compound & symmetry & measured & method & result \\
\hline
Ca$_4$Te$_3$S & Pm$\bar{3}$m & - & r²SCAN & density 3.920 g/cm³; mean distance to the nearest neighbour 3.123 Å; lattice constant a 6.246 Å; mean distance from the Ca site to its 6 nearest neighbours 3.123 Å \\
Cu$_3$NiSe$_2$S$_2$ & Cmm2 & - & r²SCAN & density 5.040 g/cm³; mean distance to the nearest neighbour 2.256 Å; lattice constant a 7.434 Å; lattice constant b 7.783 Å; lattice constant c 5.369 Å; mean distance from the Ni site to its 10 nearest neighbours 2.527 Å \\
MnPd2Ga & Fm-3m & a = 6.164 Å (130 K, powder X-ray diffraction) & r²SCAN & density 9.568 g/cm³; mean distance to the nearest neighbour 2.669 Å; lattice constant a 6.165 Å; mean distance from the Pd site to its 8 nearest neighbours 2.669 Å \\
CaBiF6 & P3 & - & PBEsol & density 3.791 g/cm³; mean distance to the nearest neighbour 2.108 Å; lattice constant a 6.052 Å; lattice constant c 15.04 Å \\